DFT results

| compound | symmetry | case | method | remark | result | observed |
|---|---|---|---|---|---|---|
| rock-salt LiBr | Fm-3m | - | DFT-PBE | without LO-TO splitting | highest zone-center phonon frequency 141 cm⁻¹ | LiBr (Fm-3m): highest zone-centre phonon = 170 cm⁻¹ (film, far-infrared transmission) |
| Zn4Si2O7(OH)2·H2O | Imm2 | - | HSEsol | - | volume 11.3 Å³ per atom | volume = 11.48 Å³/atom (diffraction) |
| orthorhombic BaTm2ZnO5 | Pnma, orthorhombic | - | PBE0 | - | lattice constant a 12.167 Å; lattice constant b 5.636 Å; lattice constant c 6.984 Å | a = 12.258, b = 5.684, c = 7.01 Å (diffraction, on the paper's own axes) |
| orthorhombic SrGa2S4 | Fddd, orthorhombic | structure relaxed at the r²SCAN level | HLE17 | - | computed least direct gap 3.70 eV | - |
| chalcopyrite CuInS2 | I-42d | - | r2SCAN0 | the highest polar mode's | TO phonon at Γ 334 cm⁻¹ | - |
| monoclinic MnPS3 | C2/m, monoclinic | - | PBE+U | - | computed band gap 2.48 eV | band gap = 3.0 eV (monoclinic) |
| monoclinic BiCdO2Cl | P21/m, monoclinic | r2SCAN+rVV10 optimized structure | an optimally tuned hybrid with spin-orbit coupling | - | computed least direct gap 4.66 eV | - |
| rock-salt InTe | - | - | optB86b-vdW | the same as without the splitting, since it is a metal in optB86b-vdW | highest phonon at Γ with LO-TO splitting 86.7 cm⁻¹ | - |